NiCu2Zn in P4/mmm, tetragonal; DFT-PBE; unit-cell parameter a 3.601 Å; lattice parameter c 3.706 Å; D_calc 8.676 g/cc; average nearest-neighbor distance 2.547 Å; smallest first-neighbour distance of nickel 2.547 Å; distance from nickel to the furthest atom in its first coordination sphere 2.584 Å [observed: a = 3.635, c = 3.635 Å (diffraction)]
TaVCN in Pmm2, orthorhombic, -1.5% uniaxial strain parallel to [100]; DFT-r2SCAN; distance from tantalum to the furthest atom in its first coordination sphere 2.230 Å; avg. transverse strain ε_T 0.262 %
WReS2Se2 in P-6m2, hexagonal; PBE+D3(BJ); D_calc 8.721 g/cc; average nearest-neighbor distance 2.462 Å; unit-cell parameter a 3.269 Å; lattice parameter c 12.19 Å; average of the 6 shortest interatomic distances from the W site 2.534 Å
Si2GeO6 in C2, monoclinic, (010) biaxial strain, ε = +1.6%; DFT-PBE (remark: without LO-TO splitting); top zone-centre optical mode 1090 cm⁻¹
Ga5AlN6 in R3, rhombohedral, +1% strain along [0001], no Poisson relaxation; DFT-PBEsol; hole effective mass m_h* harmonically averaged over directions 0.512 mₑ; E_strain 1.264 meV/atom; uniaxial stress (tension positive) 3.768 GPa
Y2CdSe4 in P3m1, trigonal, under 1.5 GPa; DFT-PBEsol; hole effective mass m_h* harmonically averaged over directions 1.465 mₑ
MgCdSn2O6 in R3, rhombohedral; DFT-PBE; hole effective mass m_h* harmonically averaged over directions 2.349 mₑ
vacancy-ordered double perovskite Cs2HfI6; DFT-PBEsol; G_VRH 6.04 GPa; VRH-averaged elastic modulus E 15.30 GPa; C11 16.38 GPa; C12 8.18 GPa; C44 7.83 GPa
Cu3Hg3P4 in P-43m, cubic; PET-OMAD-S (machine-learned potential) (remark: without LO-TO splitting); top zone-centre optical mode 267 cm⁻¹
Ba2HfVO6 in P4/mmm, tetragonal; PBE+U; calculated bandgap energy 0.0 eV
CdZnTe2 in R-3m, rhombohedral; DFT-PBEsol; near-Fermi-level density of states (DOS, window half-width ≈ 0.2 eV) 0.463 states/eV per atom; Fermi-surface average of v_F 5.818 10⁵ m/s
α-Ga2O3 in R-3c, rhombohedral, +1.5% shear, axes [0001] and [1-100]; DFT-PBEsol; E_strain 0.554 meV/atom; τ 1.200 GPa